[HSE06+D3(BJ)] C20H12Br2N4O4 (#9): theoretical electronic band gap = 2.29 eV
[r²SCAN] In3GaAs3P (#123): density of states within about 0.2 eV of the Fermi energy = 0.522 states/eV per atom
[rMS-RPBEl] intermetallic Mo3Pt3Co2 (#25), +4.5% shear strain between [001] and [100]: density of states within about 0.2 eV of the Fermi energy = 0.807 states/eV per atom, spin polarization around the Fermi energy = -15.71 %, maximum spin magnetic moment on a single atom = 1.706 Bohr magnetons
[HSE12s] AsSb (#11): density of states within about 0.2 eV of the Fermi energy = 0.131 states/eV per atom
[r²SCAN] Ge5S2Se2Te (#12): average volume per atom = 22.7 Å³/atom
[r²SCAN] intermetallic SrMg2Li6 (#71): ΔE_f = 0.06 eV per atom
[OFR2] intermetallic MnCo5Ga2 (#139): net magnetic moment μ = 1.18 Bohr magnetons per atom
[HSE06] NiAs-type niobium monosulfide, at 5 GPa: average volume per atom = 14.9 Å³/atom; vs experiment: NbS (P63/mmc) at ambient pressure: volume = 15.42 Å³/atom (diffraction)
[GGA-PBEsol] intermetallic Ru2FeAl (#225), +1.6% biaxial strain in the (110) plane, other dimensions held (remark: not the ground state): average nearest-neighbor distance = 2.567 Å, shortest Al nearest-neighbour distance = 2.569 Å, largest Al–ligand distance in the first coordination shell = 2.593 Å
[r²SCAN] CdSn3S3Se (R3m) (remark: doubtful: the gap is so narrow that the bands may be inverted): electron band mass = 0.17 m_0
[SevenNet-0+D3(BJ) (machine-learned potential)] Hf2SnSiO8 (#44): average volume per atom = 11.3 Å³/atom
[PET-OMat-S (machine-learned potential)] NpSi2 (C2/c): average volume per atom = 18.1 Å³/atom
[r²SCAN] In2B2PAs3 (#8), -0.75% biaxial strain in the (010) plane: a-axis length = 13.63 Å, lattice parameter b = 3.775 Å, cell parameter along the c axis = 6.704 Å, volumetric mass density = 5.396 g/cm3, average nearest-neighbor distance = 2.205 Å, shortest In nearest-neighbour distance = 2.500 Å
[GGA-PBEsol] intermetallic NbMnIrAl (#216): compression modulus = 245 GPa
[SevenNet-l3i5 (machine-learned potential)] RbAlSe2O8 (#164), at 4 GPa: average volume per atom = 14.9 Å³/atom
[MACE-MPA-0 (machine-learned potential)] cobalt titanium oxide (CoTi2O4) (#227): average volume per atom = 11.1 Å³/atom
[MACE-MPA-0 (machine-learned potential)] plutonium iridium silicide (PuIr2Si2) (#129), +2.25% uniaxial strain along [110] (remark: not the ground state): average volume per atom = 17.2 Å³/atom
[GGA-PBEsol] Hf4NiAs (P4/mcc): C33 = 214.7 GPa, C44 = 82.96 GPa, VRH Poisson's ratio = 0.316, longitudinal sound velocity v_l (polycrystalline) = 4.131 km s⁻¹, S-wave velocity of the polycrystalline material = 2.141 km s⁻¹, elastic-constant Debye temperature T_D = 271.9 K
[EV93] Na4Al4As3P (#1): theoretical direct band gap = 1.055 eV
[rev-vdW-DF2] WMoSSe3 (Pm), -1.6% uniaxial strain along [010] (remark: doubtful): electron band mass = 0.61 m_0
[PET-OMat-S (machine-learned potential)] silver samarium selenide (AgSmSe2) (#166): frequency of the lowest Γ-point optical mode (negative values denote imaginary frequencies) = 28.15 cm-1
[r²SCAN] As2TeO6 (#64): absorption edge at α = 10 μm⁻¹ = 3.636 eV, R(589 nm) = 13.51 %, refractive index n (λ = 589 nm) = 2.157, optical constant k at λ = 589 nm = 0.090, refractive index n (λ = 193 nm) = 2.052, optical constant k at λ = 193 nm = 0.770
[MS1] intermetallic TiZnAl (#194): theoretical electronic band gap = 0.00 eV
[LC-ωPBE] Be3HgS4 (P-43m): average volume per atom = 16.6 Å³/atom